Computed values

r2SCAN predicts that FeMnTi2 (P4/mmm) (under biaxial strain of +2.25% in the (001) plane, other dimensions fixed) (remark: doubtful) has a total magnetic moment per atom of 0.31 Bohr magnetons per atom.

PBE gives spinel Cr2CdS4 (ferromagnetic (001) sheets with alternating magnetization) a total magnetic moment per atom of 0.00 Bohr magnetons per atom. As measured, Cr2CdS4 (spinel, Fd-3m) has a saturation moment per atom of 0.86 μB.

LDA predicts that VGaCs4As4 (I222) (under biaxial strain of -3.6% in the (010) plane, other dimensions fixed) has a total magnetic moment per atom of 0.00 Bohr magnetons per atom.

PBE predicts that NiVSi (F-43m) has a total magnetic moment per atom of 0.29 Bohr magnetons per atom.

LDA predicts that Ni9Fe2Mn (Cmmm) has a total magnetic moment per atom of 1.19 Bohr magnetons per atom.

r2SCAN predicts that Cr2NbO6 (Aea2) has a total magnetic moment per atom of 0.56 Bohr magnetons per atom.

rev-vdW-DF2 gives FeNbS4 (P2/m) a total magnetic moment per atom of 0.16 Bohr magnetons per atom.

PBE gives CuMnSeTe (R3m) (remark: not the ground state) a total magnetic moment per atom of 1.01 Bohr magnetons per atom.

WC predicts that NiMnCoFe (Pmmm) has a total magnetic moment per atom of 1.01 Bohr magnetons per atom. Experiment gives NiMnCoFe (fcc, Fm-3m) a saturation moment per atom of 0.19 μB (as-cast, not at 0 K).

PBEsol predicts that CrHfN2 (P4/mmm) has a total magnetic moment per atom of 0.70 Bohr magnetons per atom.

LAK predicts that HgCu3NiCo3 (P-6m2) has a total magnetic moment per atom of 0.78 Bohr magnetons per atom.

PBE predicts that Al2NiMn (P4/mmm) has a total magnetic moment per atom of 0.54 Bohr magnetons per atom. As measured, Ni0.5Mn0.5Al (alloy, Pm-3m) has a saturation moment per atom of 0.385 μB (4 K, vibrating sample magnetometry).

PBE+D3(BJ) gives CoI2 (P4/mmm) (remark: not the ground state) a total magnetic moment per atom of 0.74 Bohr magnetons per atom.

rSCAN predicts that FeSi-type MnSi has a total magnetic moment per atom of 1.01 Bohr magnetons per atom. In experiments on MnSi (P213), the saturation moment per atom is 0.2 μB (below Curie temperature).

PBEsol predicts that FeNi (R-3m) (+0.5% (0001) biaxial strain) has a total magnetic moment per atom of 1.55 Bohr magnetons per atom. Measurements on unstrained Fe0.5Ni0.5 (alloy, Fm-3m) find a saturation moment per atom of 1.65 μB (magnetisation).

PBEsol predicts that Al6Pt3Ti (Amm2) (under an applied pressure of 5 GPa) has a total magnetic moment per atom of 0.07 Bohr magnetons per atom.